Relaxed structures from a DFT study of interstitial Pd in Dy2O3 (Ia-3)

They can include metastable forms and reference structures, such as a clean host or a free molecule. Learned potentials proposed many of the starting structures, and made any amorphous part.

A periodic cell (Dy32O48Pd), relaxed in DD-RSH-CAM with forces of up to 0.20 eV/Å left:
81
Lattice="0 0 -10.5989 0 10.5989 0 10.5989 0 0" pbc="T T T"
Dy 2.623 2.969 -10.585
O 3.833 1.374 -9.57
O 6.782 3.922 -9.551
O 1.492 6.614 -9.575
O 9.042 9.206 -9.568
O 1.328 9.337 -9.31
O 9.506 1.524 -9.245
O 1.032 3.804 -9.22
O 6.319 6.785 -9.233
O 4.251 9.1 -9.233
O 6.648 1.039 -9.108
O 3.92 4.241 -9.102
O 9.191 6.3 -9.126
Dy 5.303 2.66 -8.295
Dy 10.55 7.862 -8.304
Dy 3.163 -0.001 -7.951
Dy 8.261 0 -7.95
Dy 2.312 5.299 -7.95
Dy 7.573 5.301 -7.95
Pd 0.605 10.597 -7.947
Dy 10.549 2.737 -7.597
Dy 5.304 7.94 -7.605
O 9.19 4.3 -6.774
O 3.919 6.358 -6.799
O 6.648 9.561 -6.792
O 4.25 1.499 -6.668
O 6.318 3.815 -6.667
O 1.032 6.796 -6.681
O 9.506 9.076 -6.656
O 1.324 1.264 -6.588
O 9.04 1.394 -6.333
O 1.492 3.986 -6.325
O 6.781 6.678 -6.348
O 3.833 9.226 -6.331
Dy 5.305 0.009 -5.277
Dy 7.924 3.01 -5.29
Dy 5.282 5.319 -5.292
Dy 10.59 5.316 -5.289
Dy 2.623 7.631 -5.314
Dy 7.931 8.288 -5.298
Dy 10.536 0.044 -5.212
Dy 2.647 2.355 -5.248
O 9.078 6.673 -4.251
O 1.47 9.249 -4.271
O 6.785 1.386 -4.24
O 3.813 3.958 -4.231
O 1.05 1.508 -3.864
O 9.546 3.803 -3.927
O 4.226 6.812 -3.938
O 6.327 9.108 -3.928
O 3.929 1.065 -3.792
O 6.656 4.27 -3.797
O 1.362 6.358 -3.804
O 9.194 9.546 -3.775
Dy 5.295 2.665 -2.977
Dy 10.583 7.944 -3.002
Dy 2.306 0 -2.651
Dy 7.579 0.001 -2.651
Dy 2.971 5.3 -2.651
Dy 8.282 5.299 -2.651
Dy 10.582 2.656 -2.299
Dy 5.294 7.935 -2.324
O 9.195 1.052 -1.525
O 1.362 4.242 -1.498
O 6.657 6.331 -1.505
O 3.929 9.534 -1.509
O 6.327 1.492 -1.373
O 4.226 3.787 -1.364
O 9.546 6.796 -1.375
O 1.05 9.091 -1.436
O 3.813 6.641 -1.071
O 6.785 9.213 -1.062
O 1.47 1.351 -1.03
O 9.078 3.927 -1.05
Dy 2.647 8.243 -0.055
Dy 10.538 10.557 -0.087
Dy 7.93 2.312 -0.004
Dy 5.283 5.28 -0.01
Dy 10.59 5.283 -0.012
Dy 7.924 7.59 -0.011
Dy 5.305 10.59 -0.024

A periodic cell (Dy32O48Pd, charge -1, net moment 1 μB), relaxed in DD-RSH-CAM:
81
Lattice="0 0 -10.5989 0 10.5989 0 10.5989 0 0" pbc="T T T"
Dy 2.585 3.013 -10.572
Dy 5.292 5.332 -10.598
Dy 7.951 7.636 -10.582
O 4.028 1.516 -9.804
O 6.831 3.985 -9.577
O 1.507 6.709 -9.555
O 9.126 9.256 -9.559
O 9.51 1.531 -9.245
O 0.974 3.924 -9.227
O 6.328 6.839 -9.216
O 4.214 9.221 -9.18
O 1.365 9.543 -9.169
O 6.715 1.069 -9.119
O 3.913 4.29 -9.113
O 9.235 6.4 -9.085
Dy 2.844 0.345 -8.377
Dy 5.344 2.698 -8.348
Dy 0.034 7.992 -8.267
Dy 8.306 0.014 -7.969
Dy 2.284 5.304 -7.956
Dy 7.622 5.34 -7.952
Dy 0.039 2.628 -7.668
Dy 5.252 7.986 -7.567
O 1.337 1.017 -6.776
O 4.268 1.562 -6.779
O 9.231 4.255 -6.823
O 3.905 6.295 -6.791
O 6.69 9.578 -6.838
O 6.377 3.824 -6.694
O 1.017 6.757 -6.663
O 9.54 9.115 -6.658
O 9.102 1.38 -6.352
O 1.494 3.912 -6.347
O 6.779 6.687 -6.348
Pd 2.515 10.047 -6.003
O 4.178 8.876 -5.804
Dy 5.354 0.06 -5.34
Dy 2.678 2.309 -5.324
Dy 7.96 3.003 -5.323
Dy 5.304 5.279 -5.312
Dy 10.574 5.273 -5.314
Dy 7.936 8.291 -5.307
Dy 10.521 0.013 -5.247
Dy 2.634 7.432 -5.214
O 3.808 3.91 -4.256
O 9.087 6.666 -4.261
O 6.84 1.395 -4.248
O 1.456 9.129 -4.142
O 1.052 1.501 -3.946
O 9.538 3.8 -3.938
O 4.28 6.683 -3.862
O 6.404 9.141 -3.918
O 3.973 1.081 -3.799
O 6.677 4.256 -3.813
O 1.337 6.26 -3.751
O 9.224 9.532 -3.782
Dy 5.315 2.658 -2.969
Dy 10.586 7.934 -2.961
Dy 7.636 0.014 -2.655
Dy 8.274 5.31 -2.652
Dy 2.343 10.592 -2.674
Dy 3.012 5.26 -2.613
Dy 5.313 7.959 -2.354
Dy 0.018 2.673 -2.333
O 9.254 1.089 -1.518
O 1.358 4.271 -1.476
O 6.669 6.364 -1.498
O 3.961 9.551 -1.501
O 6.394 1.5 -1.388
O 4.271 3.823 -1.368
O 9.512 6.815 -1.363
O 1.06 9.113 -1.361
O 1.529 1.393 -1.136
O 9.113 3.959 -1.066
O 6.838 9.223 -1.075
O 3.808 6.688 -1.04
Dy 0.041 0.072 -0.001
Dy 7.968 2.346 -0.022
Dy 10.588 5.353 -0.004
Dy 2.664 8.305 -0.009
Dy 5.386 10.588 -0.019

A periodic cell (Dy32O48Pd, charge -2), relaxed in DD-RSH-CAM with forces of up to 0.12 eV/Å left:
81
Lattice="0 0 -10.5989 0 10.5989 0 10.5989 0 0" pbc="T T T"
Dy 2.705 2.986 -10.565
Dy 0.003 5.267 -10.598
Dy 0.007 10.576 -10.557
O 3.88 1.344 -9.603
O 6.832 3.886 -9.593
O 1.507 6.651 -9.575
O 9.104 9.216 -9.574
O 6.74 0.908 -9.344
O 6.353 6.798 -9.28
O 4.277 9.078 -9.283
O 9.557 1.494 -9.16
O 1.071 3.797 -9.225
O 3.949 4.261 -9.122
O 9.229 6.344 -9.143
O 1.393 9.507 -9.108
Dy 5.438 2.505 -8.26
Dy 10.586 7.934 -8.339
Dy 2.352 5.295 -7.97
Dy 7.577 5.32 -7.989
Dy 3.022 10.589 -8.005
Dy 8.182 0.081 -7.869
Dy 0.034 2.664 -7.609
Dy 5.296 7.928 -7.65
O 1.374 0.977 -6.867
O 9.17 4.256 -6.858
O 6.697 9.368 -6.863
O 6.799 1.451 -6.812
O 6.129 4.051 -6.819
O 3.915 6.368 -6.804
O 4.099 1.523 -6.734
O 1.05 6.838 -6.686
O 9.543 9.091 -6.721
O 1.529 3.954 -6.388
O 3.821 9.242 -6.396
O 6.802 6.662 -6.343
Dy 5.458 0.145 -5.494
Dy 7.587 2.939 -5.503
Dy 0.214 10.283 -5.415
Dy 2.636 2.3 -5.308
Dy 5.272 5.348 -5.302
Dy 10.572 5.276 -5.335
Dy 2.69 7.603 -5.318
Dy 7.964 8.259 -5.317
Pd 9.891 2.007 -4.985
O 3.784 3.933 -4.258
O 9.107 6.642 -4.266
O 6.738 1.418 -4.139
O 1.625 9.144 -4.14
O 6.4 9.14 -3.997
O 3.97 1.031 -3.855
O 4.246 6.815 -3.928
O 1.209 1.449 -3.83
O 9.752 3.949 -3.79
O 6.649 4.262 -3.845
O 1.395 6.312 -3.843
O 9.332 9.425 -3.824
Dy 5.278 2.629 -2.991
Dy 0.043 7.884 -2.957
Dy 7.721 0.032 -2.764
Dy 2.989 5.29 -2.654
Dy 8.315 5.251 -2.679
Dy 2.377 10.588 -2.629
Dy 5.356 7.959 -2.373
Dy 0.06 2.617 -2.264
O 9.28 1.013 -1.466
O 1.417 4.246 -1.458
O 6.687 6.337 -1.529
O 3.962 9.484 -1.533
O 6.374 1.494 -1.422
O 4.258 3.796 -1.373
O 9.566 6.754 -1.376
O 1.056 9.081 -1.342
O 6.861 9.222 -1.155
O 3.834 6.653 -1.069
O 1.544 1.344 -0.973
O 9.135 3.898 -1.034
Dy 5.345 10.568 -0.098
Dy 7.97 2.259 -0.035
Dy 5.323 5.265 -0.015
Dy 7.962 7.624 -0.038
Dy 2.678 8.256 -0.022

A periodic cell (Dy32O48Pd, charge +2), relaxed in DD-RSH-CAM:
81
Lattice="0 0 -10.5989 0 10.5989 0 10.5989 0 0" pbc="T T T"
Dy 2.611 2.975 -10.585
Dy 0.005 5.303 -10.582
Dy 5.295 10.585 -10.586
O 3.789 1.357 -9.558
O 6.731 3.854 -9.617
O 1.463 6.683 -9.508
O 6.216 6.681 -9.329
O 8.917 9.134 -9.306
O 9.552 1.484 -9.213
O 1.014 3.823 -9.209
O 4.204 9.091 -9.248
O 6.667 1.043 -9.063
O 3.893 4.235 -9.123
O 1.349 9.578 -9.117
O 9.085 6.54 -8.933
Dy 5.246 2.626 -8.303
Dy 0.136 8.008 -8.182
Dy 2.976 0.004 -7.953
Dy 7.565 5.105 -8.019
Dy 8.317 0.172 -7.868
Dy 2.308 5.273 -7.935
Pd 7.942 7.938 -7.944
Dy 5.147 7.868 -7.705
Dy 0.038 2.651 -7.584
O 6.798 9.335 -6.954
O 1.391 1.042 -6.764
O 9.216 4.235 -6.824
O 3.935 6.298 -6.77
O 4.27 1.455 -6.678
O 6.33 3.793 -6.673
O 6.966 6.743 -6.582
O 1.08 6.785 -6.639
O 9.666 9.195 -6.558
O 3.82 9.193 -6.378
O 9.152 1.424 -6.271
O 1.495 3.921 -6.329
Dy 2.672 2.303 -5.302
Dy 7.953 3 -5.273
Dy 5.3 5.278 -5.278
Dy 10.587 5.291 -5.301
Dy 2.651 7.607 -5.263
Dy 5.28 10.573 -5.305
Dy 0.043 0.049 -5.214
Dy 8.048 8.31 -5.168
O 6.796 1.342 -4.299
O 3.848 3.928 -4.298
O 9.095 6.657 -4.219
O 1.529 9.229 -4.199
O 6.354 9.084 -3.957
O 1.112 1.551 -3.866
O 9.552 3.801 -3.909
O 4.261 6.774 -3.942
O 3.958 0.99 -3.835
O 6.674 4.243 -3.798
O 1.361 6.33 -3.804
O 9.252 9.548 -3.73
Dy 5.298 2.621 -3.008
Dy 0.029 7.932 -2.953
Dy 7.592 0.01 -2.653
Dy 2.965 5.266 -2.671
Dy 2.318 0.011 -2.616
Dy 8.291 5.267 -2.636
Dy 10.584 2.656 -2.28
Dy 5.254 7.944 -2.334
O 6.631 6.328 -1.559
O 9.208 1.034 -1.49
O 1.326 4.287 -1.454
O 3.923 9.546 -1.485
O 6.33 1.476 -1.379
O 4.171 3.726 -1.422
O 9.528 6.791 -1.331
O 1.023 9.102 -1.346
O 3.754 6.646 -1.089
O 6.787 9.22 -1.069
O 1.435 1.35 -0.99
O 9.087 3.936 -0.989
Dy 5.24 5.229 -0.074
Dy 7.834 7.567 -0.121
Dy 7.93 2.277 -0.015
Dy 2.633 8.268 -0.025
Dy 10.582 10.597 -0.011

A periodic cell (Dy32O48Pd, charge +1, net moment 1 μB), relaxed in HSE06 with forces of up to 0.14 eV/Å left:
81
Lattice="0 0 -10.5989 0 10.5989 0 10.5989 0 0" pbc="T T T"
Dy 0.014 0.004 -10.581
Dy 7.948 2.286 -10.593
Dy 5.303 5.304 -10.584
Dy 5.301 10.58 -10.591
O 1.423 6.595 -9.656
O 6.806 3.918 -9.554
O 9.096 9.218 -9.559
O 3.812 1.362 -9.542
O 9.563 1.495 -9.214
O 1.044 3.746 -9.237
O 6.356 6.81 -9.212
O 4.2 9.06 -9.174
O 6.672 1.013 -9.086
O 3.939 4.233 -9.093
O 9.194 6.296 -9.127
O 1.4 9.468 -9.051
Dy 5.328 2.648 -8.295
Dy 10.482 7.904 -8.318
Dy 2.292 5.191 -8.002
Dy 8.316 0.008 -7.937
Dy 3.03 0.098 -7.881
Dy 7.605 5.28 -7.946
Pd 2.661 7.944 -7.941
Dy 10.592 2.64 -7.588
Dy 5.438 7.983 -7.564
O 1.382 1.055 -6.79
O 9.248 4.275 -6.797
O 3.921 6.419 -6.831
O 6.727 9.591 -6.755
O 6.357 3.793 -6.669
O 1.121 6.827 -6.708
O 9.564 9.077 -6.671
O 4.277 1.542 -6.645
O 9.114 1.37 -6.328
O 1.51 3.926 -6.341
O 6.825 6.669 -6.324
O 3.898 9.292 -6.227
Dy 5.354 0.046 -5.258
Dy 2.659 2.316 -5.267
Dy 7.973 3.002 -5.289
Dy 0.021 5.307 -5.291
Dy 5.308 5.284 -5.302
Dy 7.977 8.301 -5.263
Dy 0.018 10.583 -5.299
Dy 2.696 7.646 -5.175
O 3.814 3.932 -4.253
O 9.127 6.672 -4.258
O 6.854 1.401 -4.2
O 1.509 9.234 -4.223
O 1.05 1.49 -3.925
O 9.591 3.814 -3.942
O 4.291 6.775 -3.914
O 6.364 9.108 -3.904
O 3.952 1.072 -3.767
O 6.677 4.279 -3.821
O 1.393 6.353 -3.788
O 9.243 9.558 -3.79
Dy 5.331 2.664 -2.971
Dy 10.597 7.949 -2.981
Dy 8.298 5.294 -2.662
Dy 2.32 0.018 -2.646
Dy 3.002 5.271 -2.637
Dy 7.622 10.593 -2.622
Dy 10.59 2.625 -2.312
Dy 5.324 7.938 -2.303
O 9.244 1.009 -1.462
O 1.369 4.216 -1.517
O 6.677 6.329 -1.494
O 3.929 9.534 -1.496
O 4.271 3.798 -1.359
O 9.556 6.779 -1.379
O 1.03 9.113 -1.37
O 6.329 1.474 -1.342
O 9.066 3.887 -1.083
O 3.813 6.653 -1.06
O 1.507 1.356 -1.031
O 6.793 9.215 -1.025
Dy 2.625 8.242 -0.109
Dy 2.662 2.972 -0.016
Dy 10.566 5.242 -0.026
Dy 7.944 7.585 -0.02

A periodic cell (Dy32O48Pd, charge +3, atomic moments summing to 1 μB), relaxed in r2SCAN:
81
Lattice="0 0 -10.5989 0 10.5989 0 10.5989 0 0" pbc="T T T"
O 3.803 1.377 -9.571
O 6.771 3.934 -9.586
O 1.495 6.665 -9.557
O 9.077 9.254 -9.515
O 9.54 1.531 -9.252
O 4.222 9.076 -9.252
O 1.044 3.795 -9.232
O 6.54 6.956 -9.152
O 1.396 9.603 -9.154
O 6.65 1.071 -9.108
O 3.93 4.285 -9.125
O 9.154 6.556 -8.933
Dy 5.257 2.649 -8.305
Dy 0.208 7.983 -8.296
Dy 2.989 0.026 -7.972
Dy 8.287 0.181 -7.993
Pd 7.943 7.943 -7.959
Dy 7.599 5.105 -7.924
Dy 2.299 5.26 -7.944
Dy 0.03 2.636 -7.611
Dy 5.081 7.903 -7.622
O 6.733 9.329 -6.984
O 1.357 1.001 -6.792
O 9.236 4.215 -6.81
O 3.892 6.283 -6.764
O 9.345 8.928 -6.766
O 4.244 1.491 -6.684
O 6.346 3.756 -6.665
O 1.066 6.809 -6.665
O 6.809 6.63 -6.403
O 3.794 9.221 -6.36
O 9.115 1.351 -6.331
O 1.484 3.909 -6.346
Dy 0.01 0.015 -5.262
Dy 5.243 0.02 -5.283
Dy 2.636 2.299 -5.312
Dy 7.954 2.966 -5.27
Dy 5.268 5.242 -5.281
Dy 0.001 5.288 -5.3
Dy 2.645 7.588 -5.262
Dy 7.903 8.227 -5.116
O 6.767 1.357 -4.291
O 3.795 3.906 -4.253
O 1.482 9.216 -4.27
O 9.089 6.639 -4.222
O 1.013 1.464 -3.95
O 9.556 3.797 -3.929
O 4.27 6.767 -3.929
O 6.293 9.121 -3.942
O 3.922 1.012 -3.842
O 6.665 4.231 -3.796
O 1.374 6.329 -3.81
O 9.212 9.522 -3.821
Dy 5.289 2.636 -2.998
Dy 0.025 7.931 -2.998
Dy 7.599 0.035 -2.671
Dy 2.989 5.297 -2.657
Dy 2.298 10.587 -2.661
Dy 8.287 5.25 -2.647
Dy 10.596 2.65 -2.32
Dy 5.262 7.953 -2.321
O 9.22 1.055 -1.522
O 1.364 4.274 -1.476
O 6.674 6.363 -1.498
O 3.913 9.556 -1.509
O 6.329 1.489 -1.389
O 4.274 3.821 -1.368
O 9.594 6.763 -1.376
O 1.017 9.118 -1.389
O 1.492 1.381 -1.066
O 6.797 9.245 -1.096
O 9.119 3.929 -1.027
O 3.806 6.669 -1.048
Dy 7.983 7.657 -0.202
Dy 5.278 5.27 -0.057
Dy 2.642 8.297 -0.056
Dy 0.018 0.044 -0.037
Dy 7.931 2.32 -0.048
Dy 2.651 2.987 -0.006
Dy 0.045 5.266 -0.034
Dy 5.286 10.597 -0.018
